Computed values

## CdGaON (space group P-3m1)
DFT-r2SCAN results
average volume per atom: 13.4 A^3/atom

## La1 O6 Sb1 Ti1 (space group P2/c, #13)
DFT-r2SCAN results
average volume per atom: 13.6 A^3/atom

## C2 Gd1 O4 Ti4 (space group P2/c, #13)
DFT-r2SCAN results
average volume per atom: 11.5 A^3/atom

## Ca2 Ga1 N4 P1 (space group I-4, #82)
DFT-HSE06 results
average volume per atom: 12.4 A^3/atom

## barium zirconium tantalum oxide (Ba8Zr3Ta4O24) (space group I4/mmm, #139)
DFT-r2SCAN results
average volume per atom: 14.7 A^3/atom

## magnesium scandium gallium oxide (MgScGaO4) (space group P2/m, #10)
DFT-r2SCAN results
average volume per atom: 11.2 A^3/atom

## iron selenide (FeSe2) (space group Pbca, #61)
r2SCAN+rVV10 results
average volume per atom: 16.1 A^3/atom
observed: FeSe2 (Pnnm): volume 16.51 Å³/atom (148 K, diffraction)

## niobium molybdenum carbide (NbMo3C3) (space group Pm-3m, #221)
DFT-r2SCAN results
average volume per atom: 11.6 A^3/atom

## La2WO6 (space group P-62c)
r2SCAN+U results
average volume per atom: 14.8 A^3/atom
observed: La2WO6 (Pmn21): volume 15.04 Å³/atom (298 K, diffraction)

## Y10Pt5Bi intermetallic (space group Aea2, #41)
DFT-r2SCAN results
average volume per atom: 25.7 A^3/atom

## vanadium tungsten oxide (VWO5) (space group P-1, #2)
r2SCAN+U results
average volume per atom: 12.9 A^3/atom

## Ir3CuAl4 intermetallic (space group Im-3m, #229)
DFT-r2SCAN results
average volume per atom: 13.3 A^3/atom

## PtTa16Mo7O48 (space group Cm)
r2SCAN+U results
average volume per atom: 11.9 A^3/atom

## P2 S2 Sc2 Tl1 Zr1 (space group R-3m, #166)
DFT-r2SCAN results
average volume per atom: 20.8 A^3/atom

## YScN2 (space group Fd-3m)
DFT-r2SCAN results
average volume per atom: 13.0 A^3/atom

## magnesium tungsten nitride (Mg3WN4) (space group Pnma, #62)
r2SCAN+rVV10 results
average volume per atom: 13.0 A^3/atom

## strontium magnesium molybdenum oxide (Sr2MgMoO6) (space group I4/m, #87)
DFT-r2SCAN results
average volume per atom: 12.3 A^3/atom
observed: Sr2MgMoO6 (P-1): volume 12.27 Å³/atom (diffraction)

## Hf6 N1 Te2 (space group P21, #4)
DFT-r2SCAN results
average volume per atom: 23.0 A^3/atom

## hafnium nitride (Hf3N4) (space group C2/m, #12)
DFT-r2SCAN results
average volume per atom: 13.1 A^3/atom
observed: Hf3N4 (I-43d): volume 10.75 Å³/atom (diffraction)

## lead cobalt tantalum oxide (Pb2CoTaO6) (space group Fm-3m, #225)
DFT-r2SCAN results
average volume per atom: 12.0 A^3/atom

## BaLa2MgSe5 (space group I4/mcm)
DFT-HSE06 results
average volume per atom: 28.0 A^3/atom

## tantalum gold carbide (Ta6Au2C3) (space group R-3m, #166)
DFT-r2SCAN results
average volume per atom: 14.5 A^3/atom

## barium cobalt molybdenum oxide (Ba12CoMo11O48) (space group C2, #5)
r2SCAN+U results
average volume per atom: 16.7 A^3/atom

## orthorhombic Gd2Si2O7 (space group Pnma, #62)
DFT-r2SCAN results
average volume per atom: 13.2 A^3/atom
observed: Gd2Si2O7 (P-1): volume 12.29 Å³/atom (diffraction)